Calculated properties

When Ba₂NF [R-3m, #166] is calculated with HSE06 hybrid DFT, the calculated smallest direct gap is 1.91 eV and the calculated band gap in the presence of spin-orbit coupling is 1.90 eV. We ran HSE06 hybrid DFT on NbLi₂Br₆ [R-3, #148] and found that its calculated smallest direct gap is 1.32 eV. When ZnReF6 [R-3] is calculated with HSE06 hybrid DFT, the calculated smallest direct gap is 4.07 eV. When WTl₃I₂Cl₆ [P-1, #2] is calculated with HSE06 hybrid DFT, the calculated smallest direct gap is 0.44 eV. When AuS₂Br₂ [P-1, #2] is calculated with HSE06 hybrid DFT, the calculated smallest direct gap is 1.31 eV, the calculated band gap in the presence of spin-orbit coupling is 1.26 eV and the calculated direct gap Eg,dir with spin-orbit coupling included is 1.33 eV. When PaVP₂O₈ [P-3m1, #164] is calculated with HSE06 hybrid DFT, the calculated smallest direct gap is 2.14 eV. We ran r2SCAN+rVV10 on Ca₂TlNaBr₆ [R3, #146] and found that its calculated smallest direct gap is 4.24 eV and its calculated band gap in the presence of spin-orbit coupling is 3.99 eV. We ran HSE06 hybrid DFT on PtRb₂Cl₂F₄ [I4/mmm, #139] and found that its calculated smallest direct gap is 3.49 eV, its calculated band gap in the presence of spin-orbit coupling is 3.35 eV and its calculated direct gap Eg,dir with spin-orbit coupling included is 3.35 eV. Experiment gives BS (R-3m) a band gap of 3.1 eV (rhombohedral layered r-BS, powder, 300 K, UV-visible absorption spectroscopy). When rhombohedral BS is calculated with HSE06 hybrid DFT, the calculated smallest direct gap is 4.27 eV and the calculated band gap in the presence of spin-orbit coupling is 2.95 eV. We ran HSE06 hybrid DFT on C₁₁H₉N₃O₄ [P2₁/m, #11] and found that its calculated smallest direct gap is 4.07 eV and its calculated band gap in the presence of spin-orbit coupling is 3.92 eV. In the lab, GaSb0.25As0.75 (alloy, F-43m) shows a band gap of 1.08 eV (film, 300 K, photoemission). We ran GW (G₀W₀@r2SCAN) on ordered GaSb₀.₂₅As₀.₇₅ [P-43m, #215] and found that its calculated smallest direct gap is 0.90 eV, its quasiparticle weight at the valence band maximum is 0.76, its renormalisation factor Z at the conduction-band minimum is 0.77, its calculated band gap in the presence of spin-orbit coupling is 0.76 eV and its calculated direct gap Eg,dir with spin-orbit coupling included is 0.76 eV. When Nb3Br8 (layer-dimerized low-temperature phase, R-3m) is measured, the optical gap is 0.37 eV (single crystal, FTIR transmission spectroscopy). When Nb₃Br₈ [P-3m1, #164] is calculated with HSE06 hybrid DFT, the calculated smallest direct gap is 1.25 eV.